{"formula": "Ga₃CuAsPTe₂", "sg": "I2₁2₁2₁, orthorhombic", "xc": "DFT-HSE06", "calculated bandgap [eV]": 1.09}
{"formula": "AlCuCoIr", "case": "thin (110)-oriented layer, thickness of about 8 Å, with substitution of the outermost Al by Ru", "xc": "HSE03", "calculated bandgap [eV]": 0.00}
{"formula": "ReNbS₄", "sg": "P1̄, triclinic", "case": "2D sheet, layer count 2", "xc": "HSEsol", "remark": "doubtful", "calculated bandgap [eV]": 0.29, "experimental value": "ReNbS4 (alloy, P-6m2): optical gap 1.03 eV (1 layer, FTIR absorption onset)"}
{"formula": "SnPdS", "sg": "P2₁3, cubic", "case": "(001) slab, 9.2 Å thick film", "xc": "DFT-HSE06", "calculated bandgap [eV]": 0.72}
{"formula": "ordered Sn₀.₃₇₅Si₀.₁₂₅Ge₀.₅C", "sg": "Fmm2, orthorhombic", "xc": "DFT-PBEsol", "calculated bandgap [eV]": 1.38}
{"formula": "In2CrO6", "sg": "I-42m", "xc": "evGW0@PBEsol", "calculated bandgap [eV]": 3.23}
{"formula": "Zr₂O", "sg": "Pnnm, orthorhombic", "case": "(010) slab, 8.5 Å thick film", "xc": "HSEsol", "calculated bandgap [eV]": 0.00}
{"formula": "CuNi₃", "sg": "C2/m, monoclinic", "xc": "DFT-PBEsol", "calculated bandgap [eV]": 0.00}
{"formula": "CuHf₃C", "sg": "Cmcm, orthorhombic", "case": "(110) slab, 6.3 Å thick film", "xc": "HSE12", "calculated bandgap [eV]": 0.00}
{"formula": "ordered AlAs₀.₆Sb₀.₄", "sg": "R3m, rhombohedral", "case": "(112̄0) slab, 4.1 Å thick film", "xc": "HISS+SOC", "calculated bandgap [eV]": 2.60}
{"formula": "MgSnAt4", "sg": "C2/m", "case": "sheet, 1 layer", "xc": "HSE06+D3", "calculated bandgap [eV]": 2.35}
{"formula": "Pd₂Ge₃", "sg": "Pnma, orthorhombic", "case": "(100) slab, 8.4 Å thick film", "xc": "DFT-HSE06", "calculated bandgap [eV]": 0.00}